With GGA-PBEsol, we obtain for the (100) surface of MgZnF4 (Cmmm) (10.1 Å film) a calculated lowest direct bandgap of 4.234 eV. Calculations on a sheet of PbBr2 (Cmce) (4 layers) with HSE yield a calculated lowest direct bandgap of 3.523 eV. When bulk PbBr2 (Pnma) is measured, the optical gap is 3.97 eV (8 K, polarized reflectance). With r2SCAN+D4, we obtain for Na3I2Br (P-6m2) a calculated lowest direct bandgap of 3.968 eV. With HSE06@PBE, we obtain for ordered Ga$_{0.5}$Al$_{0.5}$N (Pmn2$_{1}$, #31) a calculated lowest direct bandgap of 4.036 eV. With PBE+D3, we obtain for a (11-20) slab of Zn2AsBr (R3m) (6.1 Å film) a calculated lowest direct bandgap of 1.532 eV. With GLLB-SC, we obtain for a sheet of WSTe (P-3m1) (2 layers) a calculated lowest direct bandgap of 1.931 eV. With GGA-PBEsol, we obtain for the (111) surface of Na2O (Fm-3m) (12.8 Å film) a calculated lowest direct bandgap of 1.673 eV. Calculations on a 2D sheet of GeS$_{2}$ (germanium disulfide) (P4$_{2}$/nmc, #137) (number of layers: 3) with HSE06@PBE yield a calculated lowest direct bandgap of 2.505 eV. With HSE, we obtain for In$_{2}$GaAl$_{3}$P$_{3}$As$_{3}$ (Cm, #8) a calculated lowest direct bandgap of 2.199 eV. Calculations on a 2D sheet of ordered W$_{0.5}$Mo$_{0.5}$O$_{2}$ (Cm, #8) (number of layers: 3) with HSE yield a calculated lowest direct bandgap of 2.290 eV. With PBE0@PBE, we obtain for a (001)-oriented θ-alumina surface (film thickness 21.9 Å) a calculated lowest direct bandgap of 5.368 eV. Measurements on bulk Al2O3 (α, R-3c) find a band gap of 8.7 eV (single crystal). With DFT-LDA, we obtain for a (001)-oriented ordered Hf$_{0.5}$Zr$_{0.5}$O$_{2}$ surface (P2$_{1}$/c, #14) (film thickness 10.8 Å) a calculated lowest direct bandgap of 3.406 eV. With GGA-PBE, we obtain for a (001)-oriented surface of CsAlBr$_{4}$ (cesium tetrabromoaluminate) (Pnma, #62) (film thickness 5.1 Å) a calculated lowest direct bandgap of 4.457 eV. With r²SCAN, we obtain for the (110) surface of CaH2 (Fm-3m) (5.7 Å film) a calculated lowest direct bandgap of 1.890 eV. With HSE06@PBE, we obtain for a 2D sheet of ordered GaSe$_{0.5}$S$_{0.5}$ (P6$_{3}$mc, #186) (1L nanosheet) a calculated lowest direct bandgap of 3.281 eV. Calculations on ordered AlP$_{0.5}$As$_{0.25}$Sb$_{0.25}$ (R3m, #160) with PBEsol+D3(BJ) yield a calculated lowest direct bandgap of 0.570 eV. With GGA-PBEsol, we obtain for GaAl$_{2}$P$_{3}$ (P3m1, #156) a calculated lowest direct bandgap of 2.131 eV. Calculations on the (11-20) surface of HgMgTe2 (R3m) (9.2 Å film) with HSE06@PBE yield a calculated lowest direct bandgap of 1.976 eV. With rev-vdW-DF2, we obtain for a sheet of HPbOCl (C2/m) (1 layer) a calculated lowest direct bandgap of 3.405 eV. With GGA-PBEsol, we obtain for a (11$\bar{2}$0)-oriented CsCd$_{4}$P$_{3}$ surface (R$\bar{3}$m, #166) (film thickness 4.3 Å) a calculated lowest direct bandgap of 1.132 eV. Calculations on a (001)-oriented WSBr surface (F$\bar{4}$3m, #216) (film thickness 5.0 Å) with HSE06@PBE yield a calculated lowest direct bandgap of 1.091 eV. Calculations on a (11$\bar{2}$0)-oriented KO$_{3}$Br surface (R3m, #160) (film thickness 14.8 Å) with GGA-PBEsol yield a calculated lowest direct bandgap of 3.882 eV. Calculations on a 2D sheet of ordered MoS$_{1.5}$Te$_{0.5}$ (Cm, #8) (1L nanosheet) with r2SCAN+D3(BJ) yield a calculated lowest direct bandgap of 1.618 eV. Calculations on a 2D sheet of SiSSe (P3m1, #156) (number of layers: 2) with HSE03 yield a calculated lowest direct bandgap of 1.819 eV. With GGA-PBE, we obtain for a (100)-oriented InAl$_{2}$P$_{2}$As surface (Imm2, #44) (film thickness 8.0 Å) a calculated lowest direct bandgap of 1.616 eV. With HSE06@PBE, we obtain for ordered InTe$_{0.5}$Se$_{0.5}$ (Cm, #8) a calculated lowest direct bandgap of 0.826 eV. Calculations on the (100) surface of Ge5Si (Imm2) (8.0 Å film, hydrogen-capped) with LAK yield a calculated lowest direct bandgap of 1.741 eV. With HSE03, we obtain for a (11$\bar{2}$0)-oriented C$_{2}$Si surface (P3m1, #156) (film thickness 5.9 Å) a calculated lowest direct bandgap of 0.953 eV. Calculations on a (001)-oriented rock-salt calcium selenide surface (Fm$\bar{3}$m, #225) (film thickness 5.9 Å) with HSE06@PBE yield a calculated lowest direct bandgap of 3.575 eV. Measurements on bulk CaSe (Fm-3m) find a smallest direct gap of 4.9 eV. With HSE06@PBE, we obtain for KSr$_{2}$AsI$_{2}$ (P$\bar{6}$m2, #187) a calculated lowest direct bandgap of 1.696 eV. Calculations on a (110)-oriented HfPtS$_{2}$Se$_{2}$ surface (Imm2, #44) (film thickness 10.6 Å) with HSE06+D3(BJ)-ATM yield a calculated lowest direct bandgap of 0.985 eV. Calculations on a (100)-oriented InGa$_{2}$As$_{3}$ surface (Imm2, #44) (film thickness 4.1 Å) with PBE0@PBE yield a calculated lowest direct bandgap of 3.041 eV.